[PBEsol on r2SCAN+rVV10 geometries] (Sc, Ta) co-doped rutile TiO2 with 4 Sc and 4 Ta on Ti sites in 8 formula units, most favorable arrangement found, cell and ions relaxed, space group P-421m, axes referred to ideal rutile, a ≤ b (remark: not checked against measurements): average Born effective charge of Sc along the a axis = 4.04 e, mean Born charge of scandium in the b direction = 4.04 e, average c-axis Born charge of scandium = 5.12 e, average Born effective charge of Ta along the a axis = 7.14 e, mean Born charge of tantalum in the b direction = 7.14 e, average c-axis Born charge of tantalum = 7.26 e
[optB88-vdW//rev-vdW-DF2] elementary step MoF6* + SiI3* → MoF5* + SiFI3* on Si-terminated Mo3Si(110) (remark: the same calculation in rev-vdW-DF2 missed its lab check; further bonds break past the saddle): E_a relative to separately adsorbed reactants = 1.39 eV
[scalar-relativistic LDA] an isolated pair of neutral Mn and Ir atoms, lowest electronic state found, classical scattering by the repulsive part of the potential, by centre-of-mass energy (remark: not checked against measurements): momentum transfer cross-section σ_mt at a collision energy of 100 eV = 3.94 Å², momentum transfer cross-section σ_mt at a collision energy of 300 eV = 2.64 Å², momentum transfer cross-section σ_mt at a collision energy of 1000 eV = 1.55 Å², momentum transfer cross-section σ_mt at a collision energy of 3000 eV = 0.863 Å²
[transition-state theory on ωB97M-V//r2SCAN+rVV10] (101) surface of α-cristobalite SiO2 with 4.9 F/nm², ligand transfer F* + Si(CH3)4 → CH3* + SiF(CH3)3, which hands CH3 to a top Si atom (originally bonded to 3 O and 1 F), cell area 1.63 nm² (remark: r2SCAN+rVV10 missed its lab check on barriers): log10 of the surface reaction rate constant in s⁻¹ at 150 °C, from the adsorbed state = -17.7, log10 of the surface reaction rate constant in s⁻¹ at 250 °C, from the adsorbed state = -12.1, log10 of the surface reaction rate constant in s⁻¹ at 350 °C, from the adsorbed state = -8.2
[scalar-relativistic ωB97M-V] pair of neutral Mg and Fe atoms in vacuum, spin-polarized (unrestricted), lowest state found (remark: unlike r2SCAN's): number of unpaired electrons (n_α − n_β) at r = 1 Å = 0.00
[PBEsol + Landauer transport] the Lu-rich antiphase boundary on (1 0 1) with displacement vector 1/2[1 -1 0] in L12 Al3Lu (remark: the same calculation in r2SCAN missed its lab check on pure metals' clean boundaries): resistance–area product (RA) = 1.44 fΩ m², mean electron reflection probability = 46.4 %, ballistic Landauer conductance per unit area = 0.3220 ×10¹⁵ S/m²
[transition-state theory on rev-vdW-DF2//r2SCAN+rVV10] clean ruthenium (0001) surface, tricarbonyl(trimethylenemethane)ruthenium adsorbed on a full inhibitor layer of trimethoxy(propyl)silane (bound by Si(nPr)(OMe)3 → SiC6H15O3* + ½ H2; 1.9 per nm²), cell footprint 1.57 nm², gas pressure set to 10 Pa (remark: not checked against measurements; with estimated vibrations): log10 of the equilibrium site occupancy (fraction of sites) by the intact molecule at 250 °C, neglecting reactions = -10.5
[r2SCAN+rVV10] a 5-atom Pd cluster on Mo(110), unreacted with the surface (remark: this method missed its lab check): energy of the heaped or upright form less the flat-lying form = 1.72 eV
[HSE] Si, complex formed by a substitutional zinc impurity and a substitutional indium impurity (Zn(Si)–In(Si)), charge 0, spin 1/2, about Cs symmetry, nucleus: Si with 4 Si at 2.36 to 2.37 Å, 3.82 Å from the atom with the most spin, mean of 2 alike (remark: the cell is far too small for this state): N↑ − N↓ in the atom's Voronoi cell = 0.017 electrons, atomic s spin population ρ_s (PAW sphere) = 0.001 electrons, p-projected spin magnetization within the atom's PAW sphere = 0.008 electrons, d-orbital spin population in the atom's PAW sphere = 0.001 electrons
[HISS] H_i near the m-HfO2(001)/a-SiO2 interface, 0.6 Å into the monoclinic HfO2 from interface 2, bonded to 1 O at charge +2, bonded to 1 Hf + 1 Si at charge -1, Fermi level at the VBM of monoclinic HfO2, against H2 molecules (remark: one site in one model; its depth differs with its charge; not checked against measurements): E_form(q = +1) = -3.57 eV, E_form(q = -1) = 6.12 eV
[r2SCAN-D4//ωB97X-D3(BJ)] gas-phase dissociation Ir(EtCp)(CO) → Ir(EtCp) + CO (remark: not checked against measurements; a ground state's spin is unsure): bond strength (BDE, 0 K) = 3.31 eV
[r²SCAN] Mg4Rh7P6 (Im-3m): length of lattice vector a = 7.850 Å; vs lab value: a = 7.841 Å (diffraction)
[one-shot HSE06 on r2SCAN+rVV10 orbitals and geometries] free-standing (101) slab of tetragonal (P42/nmc) Hf0.5Zr0.5O2 with 5 cation layers, cations ordered in alternating Hf and Zr planes, 4 HF added to each face of the 45 Å² surface cell, Miller indices for a 3.6 × 3.6 × 5.2 Å cell (remark: not checked against measurements; it may have no barrier to the lower form; sensitive to the arrangement of H; only metastable; the k-mesh can miss a band edge): E_vac − E_VBM at the surface with the higher E_vac = 8.11 eV, E_vac − E_VBM at the surface with the lower E_vac = 8.08 eV, electron affinity of the surface with the higher vacuum level = 1.86 eV, χ (surface with lower E_vac) = 1.83 eV, calculated band gap (counting any surface states) = 6.25 eV
[LAK on r2SCAN geometries] amorphous phase of In-Ga-Zn-O with 2:1:1 cation stoichiometry, O atom (bonded to 3 In and 1 Ga; 2.91 Å from the defect) at interstitial H (charge -1; as a hydroxyl; nearest metals Zn at 2.4 Å, Ga at 2.9 Å, In at 2.9 Å, In at 2.9 Å and In at 3.0 Å) (remark: such values missed their lab check; a learned potential made the glass; it may ionize in a larger cell; metals trap two of the electrons, and in HSE06 such forms are almost never as stable as charge +1): ¹⁷O quadrupole coupling constant (C_Q) = 1.76 MHz
[rev-vdW-DF2 with HSE06 band edges] C (Fd-3m), interstitial Mo, with the pure elements as reservoirs (remark: a lower state may be missing; not converged with the cell's size; not checked against measurements): formation energy for E_F in the middle of the band gap = 19.03 eV, favoured charge state with the Fermi energy at the middle of the band gap = 0.00 e
[rev-vdW-DF2] pristine (0001) face of the α polymorph of Al2O3, ordered monolayer of the thiol C12H10S (R-SH → RS* + H*, R = biphenyl-4-yl, H* on a surface anion), 2.56 molecules/nm², 1 per cell (remark: this kind of calculation missed its lab check; such tilts were far too large): tilt angle of the tails relative to the surface normal = 62 deg